First-principles data

Within GW (G₀W₀@PBE), GeSi3 (P3m1) (-1.6% [0001] uniaxial strain) is found to have a computed band gap of 0.80 eV. Ga2AlAs2Sb (Imm2) (-2.25% uniaxial strain along [100]) was studied in r²SCAN, where its computed band gap equals 0.71 eV. Within GGA-PBE, AgK5Te3 (P-62m) (P = 2 GPa) is found to have a computed band gap of 1.12 eV. Within LDA, W2MoO9 (P-3m1) (+1.2% biaxial strain in the (0001) plane) (remark: doubtful: the gap is so narrow that the bands may be crossed or inverted) is found to have a computed band gap of 0.12 eV. Within HSE03, InGa2As3 (P3m1) is found to have a computed band gap of 0.49 eV. Within HSE06@PBE, Li2NbO6Ta (R-3) (+2.4% uniaxial deformation along [0001], cell otherwise fixed) is found to have a computed band gap of 4.81 eV. Within GGA-PBE, O6SnTiZn2 (C2/m) is found to have a computed band gap of 2.20 eV. Experiment gives PbTe (Fm-3m) a band gap of 0.29 eV (powder, diffuse reflectance). rocksalt PbTe (Fm-3m) was studied in GW (G₀W₀@PBE), where its computed band gap equals 0.88 eV.